At the PBE0 level, rutile hafnium dioxide shows a net magnetic moment of 0.00 μB per atom.

At the Boltzmann equation in PBEsol level, CdTe (cadmium telluride) (temperature: 300) shows a mean lattice thermal conductivity at 300 K by the Boltzmann equation in PBEsol of 6.02 W/(m K), a lattice thermal conductivity in its worst direction at 300 K by the Boltzmann equation in PBEsol of 6.02 W/(m K), a ratio of the best direction's lattice thermal conductivity to the worst's at 300 K by the Boltzmann equation in PBEsol of 1.00, a mean width of the phonons, as a share of their frequency, at 300 K by the Boltzmann equation in PBEsol of 2.62 % and a share of the lattice thermal conductivity that is tunnelling between modes at 300 K by the Boltzmann equation in PBEsol of 1.57 %. Experimentally, it has a thermal conductivity of 5.9 W/(m K) (300 K).

According to DFT-r2SCAN, the (001) Ca2ThGeMo2O12 surface (I4_1/a, #88) has an ionization potential of 7.42 eV.

At the linear response in r2SCAN level, ZrTiN2 (R-3m, #166) (spin-orbit: if heavy) shows an electron-phonon coupling λ of 0.81.

At the DFT-r2SCAN level, the (100) TlNi4O8 surface (I4/m, #87) shows a surface energy of 0.62 J/m².

According to DFT-r2SCAN, the (110) surface of NiCd (P4/mmm) (no spin) has a surface energy of 1.29 J/m².

According to DFT-r2SCAN, PdBi2 (I4/mcm, #140) has a volume of 24.5 Å³ per atom. In experiments on PdBi2 (I4/mmm), the volume is 24.46 Å³/atom (diffraction).

At the r2SCAN+rVV10 level, Al4As2S3 (Pna21) shows a density of 2.92 g/cm³, an energy above competing phases of 32 meV/atom and a cohesive energy of 4.31 eV/atom.